Simulation summary

With DFT-PBEsol, we obtain for rhenium on a lattice site in palladium (12.5% Re) (remark: doubtful) a total spin magnetic moment of the cell of 0.848 μB.
Calculations on a slab model of the (100) surface of zirconium monosulfide (about 9 Å thick) with AM05 yield an electron work function of 3.02 eV.
With DFT-r2SCAN, we obtain for Hf4Ti15MnNb4N24 (I4mm, no. 107) (remark: doubtful) a density of states N(E) averaged over approximately EF ± 0.4 eV of 0.402 states/eV per atom.
Calculations on La2AuSb4 (P-4m2, no. 115) with DFT-PBEsol yield a stiffness matrix element C33 of 87.19 GPa, a stiffness matrix element C44 of 32.60 GPa and a ν (Hill average) of 0.295.
Calculations on a lanthanum lutetium oxide(11-20) slab (P3m1, no. 156) (7.5 Å film) with DFT-HSE06 yield a theoretical band gap of 3.86 eV. In the lab, LaLuO3 (Pnma) shows an optical gap of 5.6 eV (at an unstated temperature, on a single crystal).
With r²SCAN+SOC, we obtain for a hafnium substitutional on zirconium (site 2 of 3) in Zr3Ti3NbN7 (R3m, no. 160) (16.7% Hf) a density of states N(E) averaged over approximately EF ± 0.4 eV of 0.388 states/eV per atom.
Calculations on Mg2Sn2GeO8 (C2/m) with HISS yield a conduction-band effective mass of 0.35 m0.
With HISS, we obtain for a freestanding sheet of MoReS3Te (Pm, no. 6) (5 layers) (remark: doubtful) an electron work function of 3.92 eV.
Calculations on a Ba9Ga4(101) slab (I4/m, no. 87) (10.4 Å film) with DFT-r2SCAN yield an electron work function of 2.26 eV.
Calculations on an antimony substitutional on silicon (site 3 of 3) in Ti3Ta3Si4 (C2, no. 5) (1 in 12) with DFT-PBEsol yield a ΔE_sub of 2.09 eV.
With r²SCAN+D3(BJ)-ATM, we obtain for the (100) surface of SnTe5 (P2/m) (16.4 Å film) an electron work function of 5.22 eV.
With MS-B86bl, we obtain for a PdPtGe(100) slab (P4/nmm, no. 129) (9.6 Å film) (remark: doubtful) a density of states N(E) averaged over approximately EF ± 0.2 eV of 0.380 states/eV per atom.
Calculations on a manganese substitutional on tantalum (site 3 of 3) in ordered TaW0.8Mo0.2 (P4/mmm, no. 123) (1 in 20) with DFT-PBEsol yield a ΔE_sub of 0.79 eV.
Calculations on a neutral interstitial helium atom in La2Ir4InAs3 (P-4m2, no. 115) (30-atom cell, from the pure elements) with PET-OMat-S (machine-learned potential) yield an E_form of 1.49 eV.
Calculations on a neutral Co-on-Zr antisite in Zr3Ti3CoSe2 (P31m) (27-atom cell, from the pure elements) with DFT-PBEsol yield an E_form of 2.12 eV.
With DFT-HSE06, we obtain for the (100) surface of La5PAs4 (Immm) (4.3 Å film) an electron affinity χ of 2.27 eV.